crystal & symmetry & system & theory & computed smallest valence-to-conduction band gap at the same k-point [eV] & observed \\
\hline
ordered Mg₀.₂₅Zn₀.₇₅O & I4̄2m, No. 121 & -1.5% biaxial strain in the (100) plane & PBEsol+U & 1.859 & Mg0.25Zn0.75O (alloy, P63mc): band gap = 3.83 eV (film, optical absorption) \\